Q: What does r2SCAN+rVV10 give for monoclinic Ag2Te?
A: The volume is 22.6 Å³ per atom.
In experiments on it, the volume is 22.58 Å³/atom (295 K, diffraction).

Task: estimate the r2SCAN result for tetragonal VZn in P4/nmm.
Answer: volume 14.0 Å³ per atom

Task: estimate the r2SCAN result for monoclinic K2NaLa2V3O12 in C2/c.
Answer: volume 15.8 Å³ per atom

Task: estimate the r2SCAN result for tetragonal Ni3CuZn4 in I4/mmm.
Answer: volume 11.8 Å³ per atom

Q: What does r2SCAN+rVV10 give for CuBS2 in Pna21?
A: The volume is 14.0 Å³ per atom.

Task: estimate the r2SCAN result for monoclinic GeSb2O7 in C2/c.
Answer: volume 10.8 Å³ per atom

Task: estimate the r2SCAN+rVV10 result for monoclinic NH4Mo3S6·NH3 in Pm.
Answer: volume 13.3 Å³ per atom

Task: estimate the HSE06 result for trigonal CuSiAsS in P3m1.
Answer: volume 19.3 Å³ per atom

Task: estimate the PBEsol result for RbY3Zr2O9 in P21/m.
Answer: volume 14.0 Å³ per atom

Task: estimate the r2SCAN result for gamma-Ca2SiO4 in Pnma.
Answer: volume 13.7 Å³ per atom
Experimentally, Ca2SiO4 (Pnma) has a volume of 13.72 Å³/atom (diffraction).

Task: estimate the r2SCAN result for trigonal YMg15 in P3m1.
Answer: volume 23.4 Å³ per atom

Task: estimate the r2SCAN+rVV10 result for ZnSb2O4 in Pbcm.
Answer: volume 15.7 Å³ per atom
When ZnSb2O4 (P42/mbc) is measured, the volume is 15.28 Å³/atom (diffraction).

Q: What does r2SCAN+U give for rhombohedral Mo2O3 in R-3c?
A: The volume is 12.0 Å³ per atom.

Q: What does r2SCAN+rVV10 give for monoclinic NaMoAs in P21/m?
A: The volume is 20.5 Å³ per atom.

Task: estimate the r2SCAN result for tetragonal ThNH in P4/nmm.
Answer: volume 15.8 Å³ per atom

Q: What does r2SCAN+rVV10 give for gadolinium scandium aluminum garnet (Gd3Sc2Al3O12)?
A: The volume is 11.9 Å³ per atom.